CrAlB3 (Cm) | PET-OMat-S (machine-learned potential) (remark: without LO-TO splitting) | maximum zone-center phonon frequency (no LO-TO splitting) 807 cm^-1
CoAl3 (P4/mmm, #123), Mn_Co, substitution level 1/8 | LDA | DOS near E_F (about ±0.4 eV) 0.513 states/eV per atom | spin polarization around the Fermi energy -6.62 % | total spin moment per cell 1.954 μB | maximum atom-resolved spin moment 1.829 μB
zincite (zinc monoxide) | PBE+rVV10L | calculated minimum direct band gap 0.719 eV; vs expt.: band gap = 3.2 eV (wurtzite)
Fe3NiB2 (Fmm2, #42) | LDA (remark: doubtful: it includes the strain energy of another functional's geometry) | E_form -0.3 eV atom⁻¹
ThIr3B2 (P6/mmm), Pd substituting for Ir, 1 in 18 | r2SCAN | DOS near E_F (about ±0.4 eV) 0.353 states/eV per atom
(010) ordered Sn0.5Ge0.5O2 surface (Cmmm, #65), t_film = 13.1 Å | HSE06@PBE | CBM depth below vacuum 6.3 eV
HfTiS2Se2 (Pm, #6) | r²SCAN+rVV10 (remark: doubtful: so small a gap may close between the k-points) | calculated electronic band gap 0.0 eV
TaVSb2O10 (Cm, #8) | r2SCAN (remark: doubtful) | m_e* 0.70 mₑ
AlInGa2P3As (Pm, #6), V_Ga⁰ (next to 4 P), 32-atom supercell, referenced to the pure elements | r2SCAN (remark: doubtful: it includes the strain energy of another functional's geometry) | E_f 4.7 eV
ordered Zr0.5Ti0.5N (Cmmm, #65), V_Ti⁰ (site 2 of 2), 32-atom supercell, referenced to the pure elements | PBEsol (remark: doubtful) | E_f 3.6 eV
Ag (R-3m), (0001) surface, 21.3 Å film | r²SCAN+D4 (remark: doubtful) | work function Φ 4.5 eV; vs expt.: Ag (Fm-3m): work function = 4.74 eV
calcite-type scandium orthoborate | PBE | incompressibility 160 GPa; vs expt.: bulk modulus = 166 GPa (synchrotron powder XRD in a diamond anvil cell at room temperature)
molybdenum(IV) telluride (MoTe2) (Pa-3, #205), (001)-oriented surface, t_film = 10.1 Å | PBE (remark: doubtful: the cells may differ in a second way, such as a distortion that only some of them made, so their differences needn't come from the stated change) | magnetization M 0.4 μB/atom
Zr2N (P4_2/mnm, #136) | PBEsol | calculated electronic band gap 0.0 eV
ordered In0.5Ga0.5As (Cm, #8) | PBE (remark: doubtful: the gap is so narrow that the bands may be crossed or inverted) | calculated minimum direct band gap 0.038 eV; vs expt.: In0.5Ga0.5As (alloy, F-43m): band gap = 0.75 eV
(110) zinc-blende cadmium monoxide surface, t_film = 14.2 Å | PBE (remark: doubtful: it includes the strain energy of another functional's geometry) | γ_surf 0.7 J m⁻²; vs expt.: CdO (Fm-3m): mean surface energy = 0.5 J/m² (rough surface enthalpy from heat of dissolution of powder, heat of solution calorimetry)
Ni2In3 (P-3m1, #164) | PET-OMAD-S (machine-learned potential) | average volume per atom 17 Å³/atom; vs expt.: volume = 17.65 Å³/atom (diffraction)
Sb2SeTe2, 2D sheet | HSE06 (remark: doubtful) | IP 5.3 eV
Ti2CN (I41/amd), P substituting for N, 1 in 8 | PBE | DOS near E_F (about ±0.4 eV) 0.320 states/eV per atom
diamond (carbon), (110)-oriented surface, hydrogen-terminated film, 3.8 Å thick | PBE | calculated electronic band gap 2.7 eV; vs expt.: bulk C (diamond, Fd-3m): band gap = 5.4 eV (300 K)
(0001) C40 chromium disilicide surface (P6_222, #180), t_film = 6.3 Å | PBEsol | work function Φ 4.3 eV; vs expt.: CrSi2 (C40, P6222): work function = 3.9 eV
Fe3Co2Ni (Cmmm), (100) surface, 7.6 Å film | PBE | work function Φ 4.4 eV
Hg2CdTe3 (C2) | HSE06@PBE | calculated electronic band gap 1.1 eV
(11-20) TiWC2 surface (R-3m, #166), t_film = 7.6 Å | r²SCAN+rVV10 | work function Φ 4.2 eV
FeCoNi (P2/m), (001) surface, 18.4 Å film | EAM (force field) | γ_surf 1.6 J m⁻²
Ti2WMoS8 (P3m1, #156), Cl_S (site 5 of 8), substitution level 1/24 | PET-OMAD-S (machine-learned potential) (remark: doubtful: it includes the strain energy of another functional's geometry) | substitutional energy 0.9 eV
W3S4Se2 (Cm) | HSE06+D3(BJ) | calculated minimum direct band gap 2.264 eV
MgHgZnS3 (P3m1), (11-20) surface, 7.9 Å film | HSE06@PBE | CBM depth below vacuum 3.9 eV
(11-20) ordered CdSe0.2Te0.8 surface (R3m, #160), t_film = 6.9 Å | r2SCAN (remark: doubtful: it includes the strain energy of another functional's geometry) | γ_surf 0.3 J m⁻²
(100) ordered Ge0.8Si0.2 surface (C2/m, #12), hydrogen-terminated film, 5.7 Å thick | HSE06@PBE | calculated minimum direct band gap 2.469 eV; vs expt.: Ge0.8Si0.2 (hexagonal (lonsdaleite, 2H) random alloy, P63/mmc): band gap = 0.57 eV (nanostructure, 4 K, photoluminescence)
magnesium gallium oxide (MgGa2O4) (R3m, #160) | HSE06@PBE | calculated electronic band gap 4.3 eV
BiSbTe3, Te_Bi⁰ in a sheet, 20 atoms/cell | PBEsol | thickness between the outermost atoms 7.541 Å | mean outward relaxation of the nearest neighbours around the defect 0.024 Å | displacement d_max of the most displaced host atom 0.454 Å